When Nb6VPt in Pm-3, #200 is calculated with BLYP, the atomic volume is 18.1 Å³/atom.

When BaCuSnSb in Cmcm, #63 is calculated with DFT-LDA (remark: doubtful: it includes the strain energy of another functional's geometry), the ΔEf is -0.55 eV per atom.

We ran HSE06 hybrid DFT on AgZn2InO4 in I-42m, #121 and found that its atomic volume is 13.9 Å³/atom.

We ran SevenNet-l3i5 (machine-learned potential) on Ti3RuCN3 in Pmm2, #25 (remark: without LO-TO splitting) and found that its maximum zone-center phonon frequency (no LO-TO splitting) is 646 cm⁻¹.

When Al4SiC4 in P63mc, #186 (+3% uniaxial strain along [1-100]) is calculated with PBE0, the atomic volume is 11.3 Å³/atom. In experiments on unstrained Al4SiC4 (P63mc), the volume is 11.20 Å³/atom (298 K, diffraction).

When Rb2ZrF4Cl2 in C2/m, #12 is calculated with DFT (PBEsol), the static dielectric constant κ is 7.8.

When RbCu2VS4 in Ama2, #40 is calculated with DFT (PBEsol), the ΔEf is -0.87 eV per atom.

When TaAu2Cu in P4/mmm, #123 is calculated with PET-OMat-S (machine-learned potential), the Hill-averaged shear modulus GH is 46.14 GPa, the modulus of elasticity (Hill average) is 125.9 GPa, the elastic stiffness constant C11 is 200.1 GPa, the elastic stiffness constant C12 is 124.7 GPa, the elastic stiffness constant C13 is 140.3 GPa and the elastic stiffness constant C33 is 176.0 GPa.

We ran r2SCAN+D3(BJ) on RbKAlF5 in Pmmm, #47 (remark: doubtful) and found that its hole effective mass mh* harmonically averaged over directions is 4.566 mₑ.

We ran LDA (VWN) on BaBi2S4 in R-3m, #166 and found that its calculated band gap is 0.85 eV.

When LiGaSTe in Cc, #9 is calculated with HSE06 hybrid DFT, the calculated direct band gap is 3.049 eV.

We ran MACE-MPA-0 (machine-learned potential) on Na2SiP2 in Ibam, #72 and found that its Hill-averaged shear modulus GH is 11.98 GPa, its modulus of elasticity (Hill average) is 32.12 GPa, its Poisson's ratio (Voigt–Reuss–Hill average) is 0.341, its isotropic aggregate VP is 4.922 km s⁻¹, its vt (polycrystal) is 2.418 km s⁻¹ and its θD^el is 288.3 K.

We ran HSE06 hybrid DFT on CdN6 in C2, #5 (at 10 GPa) and found that its calculated direct band gap is 2.483 eV.

We ran DFT (PBEsol) on Mo6PtRh in Pm-3, #200 and found that its Poisson's ratio (Voigt–Reuss–Hill average) is 0.343, its isotropic aggregate VP is 5.927 km s⁻¹, its vt (polycrystal) is 2.897 km s⁻¹ and its θD^el is 392.1 K.

When RuRh2Al3 in P4/mmm, #123 is calculated with DFT (PBEsol), the elastic stiffness constant C33 is 379.5 GPa, the elastic stiffness constant C44 is 121.0 GPa, the Poisson's ratio (Voigt–Reuss–Hill average) is 0.260, the isotropic aggregate VP is 6.804 km s⁻¹, the vt (polycrystal) is 3.877 km s⁻¹ and the θD^el is 543.9 K.

When Nb2GaAl3 in R-3m, #166 (at 9 GPa) is calculated with DFT-LDA, the density of states within about 0.2 eV of the Fermi energy is 0.522 states/eV per atom.